First-principles data

Q: What does r2SCAN give for MgIr$_2$ (P6$_3$/mmc)?
A: The magnetic moment is 0.0 μB/atom.

Q: What does r2SCAN give for Li3Mg2Pd3Ge3 (P3m1)?
A: The ΔH$_f$ is -0.5 eV atom⁻¹.

Q: What does HSE06 give for CsSc(SO$_4$)$_2$ (P$\bar{3}$m1)?
A: The computed E$_{gap}$ is 6.2 eV.

Task: estimate the r2SCAN+rVV10 result for CrOBr (Pmmn).
Answer: m$_h$* along the heaviest direction 3.34 m_e, vertical energy spacing from the valence band edge to the next band below 0.60 eV, minimum CB to CB+1 separation ΔE$_{min}$ around the CBM 0.19 eV and minimum splitting between the top two valence bands near the VBM 0.38 eV

Q: What does r2SCAN give for Li$_2$Mg$_6$Si$_3$ (Immm)?
A: The planar-surface α$_s$ is 44 %, the LSPR quality factor −ε′/ε″ (λ = 300 nm) is 1.30, the reflectance R at λ = 300 nm is 72 %, the visible light transmittance of a film 10 nm thick is 22 % and the reflectance contrast between polarisations at 300 nm is 3 points.

Q: What does r2SCAN+rVV10 give for BiCdO$_2$I (I4mm)?
A: The V/N is 20 Å^3/atom.

Task: estimate the HSE06 result for SiBCP (R3m).
Answer: computed E$_{gap}$ 1.6 eV

Q: What does PBE give for SrCdPb$_6$ (Fm$\bar{3}$m)?
A: The V/N is 31 Å^3/atom.

Task: estimate the r2SCAN+rVV10 result for AuOBr (P2$_1$/c).
Answer: computed E$_{gap}$ 0.3 eV

Task: estimate the r2SCAN+rVV10 result for CsYZnSe$_3$ (Cmcm).
Answer: theoretical density 4.90 g/cm^3, formation energy ΔE$_{cp}$ relative to the most competing phases -27 meV per atom and energy of cohesion 4.15 eV atom⁻¹
Experimentally, it has a density of 4.864 g/cm³ (orthorhombic, 153 K, calculated from lattice parameters, X-ray).

Q: What does r2SCAN give for Ag3B6O10I (R3m)?
A: The magnetic moment is 0.0 μB/atom.

Task: estimate the Boltzmann equation in PET-MAD, on a structure that the potential relaxed and DFT didn't result for LaWN$_3$ (Pna2$_1$) (temperature: 300).
Answer: ratio of coherences' conductivity κ$_C$ to total lattice thermal conductivity at room temperature (Boltzmann equation, machine-learned force field) 16 %, relative contribution of four-phonon processes to the scattering of heat-carrying modes at room temperature, from the Boltzmann transport equation with a machine-learned potential 6 % and phonon mean free path at which the normalized cumulative κ$_L$ reaches 0.5 (BTE with an MLFF, T = 300 K) 6.0 nm

Task: estimate the r2SCAN result for SrSiN$_2$ (P2$_1$/c).
Answer: theoretical density 4.33 g/cm^3, formation energy ΔE$_{cp}$ relative to the most competing phases -90 meV per atom and energy of cohesion 5.40 eV atom⁻¹

Q: What does r2SCAN give for ScIrSi2 (Pnma)?
A: The ΔH$_f$ is -0.9 eV atom⁻¹.

Task: estimate the r2SCAN result for CsOH (R3m).
Answer: theoretical density 3.91 g/cm^3, formation energy ΔE$_{cp}$ relative to the most competing phases 48 meV per atom and energy of cohesion 3.31 eV atom⁻¹

Task: estimate the HSE06 result for BaTeO$_3$ (R3m).
Answer: computed min. direct gap 2.85 eV
Experimentally, BaTeO3 (P21/m) has a smallest direct gap of 3.8 eV (powder, diffuse reflectance).

Q: What does HSE06 give for Ca2CdP2 (Cmc21)?
A: The V/N is 24 Å^3/atom.
In experiments on it, the volume is 23.95 Å³/atom (296 K, diffraction).

Task: estimate the r2SCAN result for CsAg$_4$Sb$_2$ (Cmmm).
Answer: ΔH$_f$ -0.1 eV atom⁻¹

Q: What does HSE06 give for Li$_5$Sc$_2$TaO$_8$ (C2)?
A: The magnetic moment is 0.0 μB/atom.

Task: estimate the r2SCAN+rVV10 result for β-GaSe.
Answer: CBM effective mass 0.33 m_e
In the lab, it shows an electron mass of 1.6 m_e (hexagonal, along c).

Q: What does PBE give for KLi2As (Fm-3m)?
A: The theoretical density is 2.65 g/cm^3, the formation energy ΔE$_{cp}$ relative to the most competing phases is 137 meV per atom and the energy of cohesion is 2.23 eV atom⁻¹.

Task: estimate the PBEsol, at 300 K with vibrations result for Lu$_5$NiPb$_3$ (P6$_3$/mcm).
Answer: PBEsol volume at room temperature including vibrational effects 24.63 Å^3/atom

Task: estimate the r2SCAN result for PdCuBe (P4/mmm).
Answer: magnetic moment 0.0 μB/atom

Q: What does r2SCAN+rVV10 give for gamma-MnS (P63mc)?
A: The V/N is 21 Å^3/atom.
In experiments on MnS (F-43m), the volume is 21.95 Å³/atom (diffraction).